DFT results

Crystal & Symmetry & Case & Functional & Volume per atom [Å³ per atom] & measured \\
\hline
trigonal Cs$_{2}$SF$_{6}$ & P$\bar{3}$m1, #164 & - & r2SCAN+rVV10 & 17.7 & - \\
tetragonal TlGaSe$_{2}$ & I4/mcm, #140 & - & DFT-r2SCAN & 26.7 & volume 26.01 Å³/atom (diffraction) \\
tetragonal Rb$_{2}$ZnSiTe$_{4}$ & I$\bar{4}$2m, #121 & - & DFT-r2SCAN & 34.4 & - \\
PbNiF8 & P-1 & - & r2SCAN+rVV10 & 12.0 & - \\
rhombohedral HfTiH$_{3}$ & R3m, #160 & - & DFT-r2SCAN & 9.3 & - \\
cubic CsPbCl$_{3}$ & Pm$\bar{3}$m, #221 & - & DFT-r2SCAN & 36.6 & volume 35.22 Å³/atom (diffraction) \\
La6InGa & P-6m2 & - & r2SCAN+rVV10 & 30.8 & - \\
BaTiSi3O9 & P-6c2 & - & DFT-r2SCAN & 13.4 & volume 13.31 Å³/atom (diffraction) \\
orthorhombic LiMgVO$_{4}$ & Imma, #74 & no spin & DFT-r2SCAN & 10.0 & LiMgVO4 (Cmcm): volume 10.80 Å³/atom (293 K, diffraction) \\
Zn3SeS2 & Imm2 & - & DFT-HSE06 & 21.0 & - \\
hexagonal RaLaAgCl$_{6}$ & P$\bar{6}$, #174 & - & r2SCAN+rVV10 & 26.4 & - \\
rhombohedral Tl$_{2}$CuIn$_{3}$Se$_{6}$ & R3m, #160 & - & DFT-r2SCAN & 25.6 & - \\